DFT results

PBEsol predicts that trigonal InGaN2 (P3m1, No. 156) (+2% biaxial strain in the (10-10) plane, other dimensions held) has a lowest optical-branch frequency at the BZ center (negative for an imaginary mode) of 106.1 cm⁻¹.
LDA predicts that rhombohedral TiAlO3 (R3c, No. 161) has a cell volume per atom of 9.2 Å³/atom.
PET-OMat-S (machine-learned potential) predicts that ZnSiN2 (R3m) has a polycrystalline shear modulus in the Voigt-Reuss-Hill approximation of 91.35 GPa, a Hill-averaged Young's modulus of 230.5 GPa, a C11 of 304.3 GPa, a C12 of 100.2 GPa, a C13 of 76.25 GPa and a C33 of 335.9 GPa.
HSE06@PBE gives monoclinic AsTaCl8 (P2, No. 3) a calculated VBM–CBM gap of 3.39 eV.
PBE+D3(BJ) predicts that monoclinic Hf3TiS8 (P2/m, No. 10) (-0.75% biaxial strain in the (001) plane) (remark: doubtful) has a CBM effective mass of 0.59 m0.
PBEsol gives tetragonal Sr2NbTiO6 (P4/mmm, No. 123) (+4.5% biaxial strain in the (001) plane, other dimensions held) an average nearest-neighbor distance of 2.171 Å, a minimum first-shell coordination distance d_min of O of 1.969 Å and a d_max from O to its first coordination shell of 2.069 Å.
PET-OMat-S (machine-learned potential) gives ZnO (F-43m) (-1.5% biaxial strain in the (110) plane) a strain-induced change in total energy of 3.538 meV per atom and a mean in-plane stress σ_∥ (positive = tensile) of -3.081 GPa.
In the lab, VCoSi (Pnma) shows a volume of 12.23 Å³/atom (293 K, diffraction). SevenNet-l3i5 (machine-learned potential) gives cubic VCoSi (F-43m, No. 216) a cell volume per atom of 13.5 Å³/atom.
In the lab, Nb3Si (Pm-3m) shows a volume of 18.79 Å³/atom (diffraction). PET-OMat-S (machine-learned potential) gives A15 Nb3Si (Pm-3n) a cell volume per atom of 16.8 Å³/atom.
PBEsol predicts that orthorhombic Fe2PtNi (Pmmm, No. 47) has an incompressibility of 222 GPa.
PBE predicts that tetragonal PF4I (P4/nmm, No. 129) has a cell parameter a of 6.767 Å, a cell length c of 5.859 Å, a crystallographic density D_x of 2.895 g/cm³ and an average nearest-neighbor distance of 1.841 Å.
HSE06 gives a freestanding sheet of gold(I) chloride (AuCl) (on the lattice of AuBr) an electron affinity (EA) of 3.12 eV.
r2SCAN gives tetragonal Cs2RbFeF5 (P4/mbm, No. 127) a net magnetization of 0.45 Bohr magnetons per atom.
PBEsol gives monoclinic SiCO4 (P2_1, No. 4) a ΔH_f of -1.83 eV per atom.
r2SCAN gives tetragonal Li5TiNAs2 (P4/mmm, No. 123) (remark: doubtful: it includes the strain energy of another functional's geometry) a ΔH_f of -0.84 eV per atom.
Experiment gives unstrained AlTaO4 (Pbcn) a volume of 10.06 Å³/atom (diffraction). PET-MAD-S 1.6 (machine-learned potential) gives orthorhombic aluminum tantalate (AlTaO4) (Pbcn, No. 60) (+0.5% biaxial strain in the (010) plane) a cell volume per atom of 10.1 Å³/atom.
SCAN gives orthorhombic NaCoF4 (Cmmm, No. 65) a net magnetization of 0.67 Bohr magnetons per atom.
Measurements on unstrained SrO (Fm-3m) find a band gap of 5.8 eV. SCAN predicts that NaCl-type strontium oxide (-2% uniaxial strain along [001]) has a calculated VBM–CBM gap of 3.68 eV.
PBE gives a freestanding sheet of boron phosphide (BP) (remark: without LO-TO splitting) a maximum zone-center phonon frequency (no LO-TO splitting) of 956 cm⁻¹.
PBE predicts that orthorhombic Sn8S2Se3Te3 (Pmm2, No. 25) (on the lattice of Pb8S2Se3Te3) has an average nearest-neighbor distance of 2.861 Å and an average distance from the Sn site to the atoms in its nearest-neighbour shell of 3.152 Å.
LDA gives InPO3 (R3m) a calculated VBM–CBM gap of 0.81 eV.
PBE gives tetragonal Li2TaPO6 (P4/m, No. 83) (remark: doubtful) a m_h* (harmonic average over directions) of 2.286 m0.
PBE+D3 gives orthorhombic Na3AlSiSe (Ima2, No. 46) (remark: doubtful: it includes the strain energy of another functional's geometry) a ΔH_f of -0.44 eV per atom.
PBEsol predicts that monoclinic NbTa3 (P2/m, No. 10) has a DOS within ~0.2 eV of E_F of 1.320 states/eV per atom, an average electron speed at the Fermi level of 4.465 10⁵ m/s, a direction-averaged ω_p of 7.931 eV and a mean ρ_0 × λ over crystal directions of 4.758 10⁻¹⁶ Ω m².